Calculations on (ClO2)GeF5 in C2221 with r2SCAN and r2SCAN+rVV10 yield a refractive index na (E ∥ a) of 1.642, a refractive index for light polarized along the b axis of 1.476 and a n (E ∥ c) of 1.590.
Calculations on rhombohedral BTO with DFT-r2SCAN yield a n (E ⊥ c) of 2.328 and a n (E ∥ c) of 2.219. As measured, BaTiO3 (ferroelectric perovskite, P4mm) has a refractive index of 2.39 (single crystal, in the basal plane, ordinary index). As measured, BaTiO3 (tetragonal, P4mm) has a refractive index of 2.365 (along c, 303 K, typical value).
Calculations on AlPO4 in P21 with DFT-r2SCAN yield a n for E ∥ (θ = 72° from z, φ = 180° from x) of 1.446, a n for E ∥ (θ = 18° from z, φ = 0° from x) of 1.447 and a refractive index for light polarized along the b axis of 1.449. Measurements on AlPO4 (P3221) find a refractive index of 1.5235 (at 589 nm, in the basal plane, mineralogical optical data).
Calculations on MgGa2Te3Se in P1 with r2SCAN and r2SCAN+rVV10 yield a n for E ∥ (θ = 71° from z, φ = −61° from x) of 2.654, a n for E ∥ (θ = 85° from z, φ = 30° from x) of 2.702 and a n for E ∥ (θ = 20° from z, φ = 134° from x) of 2.766.
With DFT-r2SCAN, we obtain for Zr2TiSnO8 in P2 a refractive index for light polarized along the b axis of 2.155, a n for E ∥ (θ = 58° from z, φ = 180° from x) of 2.242 and a n for E ∥ (θ = 32° from z, φ = 0° from x) of 2.263.
With r2SCAN and r2SCAN+rVV10, we obtain for ordered Mg0.8Cd0.2Se in P3m1 a n (E ⊥ c) of 2.141 and a n (E ∥ c) of 2.149.
Calculations on MoTeSe in R3m with DFT-r2SCAN yield a n (E ⊥ c) of 4.236 and a n (E ∥ c) of 2.801.
With DFT-r2SCAN, we obtain for LaSeF in P-6m2 a n (E ⊥ c) of 2.376 and a n (E ∥ c) of 2.475.
Calculations on ordered Sc0.25Al0.75N in Cm with DFT-r2SCAN yield a n for E ∥ (θ = 48° from z, φ = 180° from x) of 2.170, a refractive index for light polarized along the b axis of 2.186 and a n for E ∥ (θ = 42° from z, φ = 0° from x) of 2.222.
With DFT-r2SCAN, we obtain for Li2BaSiO4 in P63cm a n (E ⊥ c) of 1.706 and a n (E ∥ c) of 1.710.
With DFT-r2SCAN, we obtain for ZnAlAsSe in R3m a n (E ⊥ c) of 2.694 and a n (E ∥ c) of 2.717.
Calculations on GaAl2Sb3 in Cc with r2SCAN and r2SCAN+rVV10 yield a refractive index for light polarized along the b axis of 3.383, a n for E ∥ (θ = 58° from z, φ = 180° from x) of 3.383 and a n for E ∥ (θ = 32° from z, φ = 0° from x) of 3.388.
With DFT-r2SCAN, we obtain for CdBeSe2 in I-42d a n (E ⊥ c) of 2.509 and a n (E ∥ c) of 2.416.
Calculations on Ca4LaO(BO3)3 in Cm with DFT-r2SCAN yield a n for E ∥ (θ = 26° from z, φ = 180° from x) of 1.728, a refractive index for light polarized along the b axis of 1.750 and a n for E ∥ (θ = 64° from z, φ = 0° from x) of 1.762.
Calculations on Li2ZnGeO4 (lithium zinc germanate) in Pmn21 with DFT-r2SCAN yield a refractive index na (E ∥ a) of 1.794, a refractive index for light polarized along the b axis of 1.713 and a n (E ∥ c) of 1.775.
Calculations on ScAsO3 in R3m with DFT-r2SCAN yield a n (E ⊥ c) of 1.977 and a n (E ∥ c) of 1.850.
Calculations on Sr2InGaO5 in Cmc21 with DFT-r2SCAN yield a refractive index na (E ∥ a) of 1.996, a refractive index for light polarized along the b axis of 1.965 and a n (E ∥ c) of 1.918.
Calculations on SrLaMgNbO6 in I-4 with DFT-r2SCAN yield a n (E ⊥ c) of 2.083 and a n (E ∥ c) of 2.126.
With DFT-r2SCAN, we obtain for Na2ZnGeO4 in Pc a n for E ∥ (θ = 1° from z, φ = 0° from x) of 1.683, a refractive index na (E ∥ a) of 1.698 and a refractive index for light polarized along the b axis of 1.707.
Calculations on Ca2BiSbO6 in R3 with DFT-r2SCAN yield a n (E ⊥ c) of 2.116 and a n (E ∥ c) of 2.106.
With DFT-r2SCAN, we obtain for beta-B2O3 in Cmc21 a refractive index na (E ∥ a) of 1.716, a refractive index for light polarized along the b axis of 1.686 and a n (E ∥ c) of 1.699. Measurements on B2O3 (phase not stated) find a refractive index of 1.648 (at 589 nm, in the basal plane) and a refractive index of 1.615 (at 589 nm, along c).
Calculations on BiInSn2S5 in Cmc21 with r2SCAN and r2SCAN+rVV10 yield a refractive index na (E ∥ a) of 3.470, a refractive index for light polarized along the b axis of 3.114 and a n (E ∥ c) of 3.296.
With DFT-r2SCAN, we obtain for HgZnS2 in Pmc21 a refractive index na (E ∥ a) of 2.590, a refractive index for light polarized along the b axis of 2.623 and a n (E ∥ c) of 2.642.
With DFT-r2SCAN, we obtain for wurtzite lanthanum nitride in P63mc a n (E ⊥ c) of 2.569 and a n (E ∥ c) of 2.538.
With DFT-r2SCAN, we obtain for CsNa3P4O12·4H2O in Imm2 a refractive index na (E ∥ a) of 1.493, a refractive index for light polarized along the b axis of 1.486 and a n (E ∥ c) of 1.476.
With DFT-r2SCAN, we obtain for ordered Ba2Ge0.5Si0.5S4 in Pmc21 a refractive index na (E ∥ a) of 2.237, a refractive index for light polarized along the b axis of 2.152 and a n (E ∥ c) of 2.222.
Calculations on MgHg2S3 in Imm2 with r2SCAN and r2SCAN+rVV10 yield a refractive index na (E ∥ a) of 2.609, a refractive index for light polarized along the b axis of 2.535 and a n (E ∥ c) of 2.520.
Calculations on BiGaTe in Pm with DFT-r2SCAN yield a n for E ∥ (θ = 75° from z, φ = 0° from x) of 2.960, a n for E ∥ (θ = 15° from z, φ = 180° from x) of 3.054 and a refractive index for light polarized along the b axis of 3.464.
Calculations on BaZnF4 in Cmc21 with DFT-r2SCAN yield a refractive index na (E ∥ a) of 1.566, a refractive index for light polarized along the b axis of 1.534 and a n (E ∥ c) of 1.555. Experiment gives it a refractive index of 1.517 (at 530 nm, along c).
Calculations on Na2Ca3Ta2O9 in R32 with DFT-r2SCAN yield a n (E ⊥ c) of 1.808 and a n (E ∥ c) of 1.871.
Calculations on CuAlSeS in Cc with DFT-r2SCAN yield a n for E ∥ (θ = 32° from z, φ = 180° from x) of 2.520, a refractive index for light polarized along the b axis of 2.550 and a n for E ∥ (θ = 58° from z, φ = 0° from x) of 2.562.
With DFT-r2SCAN, we obtain for ordered Sr0.5Ca0.5HfO3 in Pmc21 a refractive index na (E ∥ a) of 2.015, a refractive index for light polarized along the b axis of 2.025 and a n (E ∥ c) of 2.023.